## InNaO in P4/mmm, -2.4% biaxial strain in the (001) plane
DFT (LDA) results
atomic volume: 15.1 Å³/atom

## InAl₅N₆ in Cm
CHGNet 0.3.0 (machine-learned potential) results
atomic volume: 11.5 Å³/atom

## MoFeNi₂P₂ in Amm2, -1% biaxial strain in the (001) plane
SevenNet-0 (machine-learned potential) results
atomic volume: 11.7 Å³/atom

## V₄Co₄SnSi₃ in P4̄3m
PET-OMat-S (machine-learned potential) results
atomic volume: 14.0 Å³/atom

## W₂MoO₉ in P3̄m1, -1.5% uniaxial strain along [0001]
DFT-PBEsol results
atomic volume: 13.6 Å³/atom

## Na₂NiCl₄ in I4₁/amd, +4.5% biaxial strain in the (001) plane
PET-OMat-S (machine-learned potential) results
atomic volume: 24.5 Å³/atom

## MgAuGa in P6̄2m
DFT-PBEsol results
atomic volume: 17.4 Å³/atom
measured: volume = 17.62 Å³/atom (296 K, diffraction)

## IrCu in P6̄m2
DFT-PBEsol results
atomic volume: 13.0 Å³/atom

## Sc₂InAlN₄ in Cmmm, -1% uniaxial strain along [100]
MACE-MPA-0 (machine-learned potential) results
atomic volume: 11.1 Å³/atom

## Sn₂GeC₅ in Pmm2
DFT-PBEsol results
atomic volume: 14.6 Å³/atom

## ZnPbO₂ in P4mm, +0.8% uniaxial strain along [110]
vdW-DF-cx results
remark: doubtful: it relaxed to a cell whose proportions differ from the given one's by over 8%
atomic volume: 15.0 Å³/atom

## TcN (technetium mononitride) in P6₃/mmc
vdW-DF2 results
atomic volume: 10.6 Å³/atom

## TaNb₂N₃ in P2₁/m, -1% uniaxial strain along [001]
DFT-r2SCAN results
atomic volume: 10.7 Å³/atom

## Sr₂ZrTiO₆ in Pmm2
DFT-PBEsol results
atomic volume: 13.1 Å³/atom

## fluorite-type LuH2 in Fm-3m, -2% biaxial strain in the (001) plane
DFT-PBEsol results
atomic volume: 10.0 Å³/atom
measured: unstrained LuH2 (Fm-3m): volume = 10.62 Å³/atom (diffraction)

## ZrTiSi4 in F222
PET-OMat-S (machine-learned potential) results
atomic volume: 15.5 Å³/atom

## GaBAs2 in R3m
r2SCAN+D3(BJ) results
atomic volume: 17.9 Å³/atom

## MgZn7O8 in Cm, +1% uniaxial strain along [100]
PET-OMat-S+D3(BJ) (machine-learned potential) results
atomic volume: 12.1 Å³/atom

## face-centered cubic columbium
EAM (force field) results
atomic volume: 18.0 Å³/atom
measured: Nb (Im-3m): volume = 17.98 Å³/atom (diffraction)

## W₂TeO₉ in P3̄m1
DFT-PBEsol results
atomic volume: 13.7 Å³/atom

## Nb₅O₁₂ in C2, +0.8% biaxial strain in the (100) plane
DFT-PBE results
atomic volume: 17.1 Å³/atom

## Ga6N5P in P3m1
PET-OMat-S (machine-learned potential) results
atomic volume: 13.0 Å³/atom

## InAlSb₂ in P3m1
DFT-PBEsol results
atomic volume: 31.9 Å³/atom

## PtPdGeSi in Pm
SCAN results
atomic volume: 15.3 Å³/atom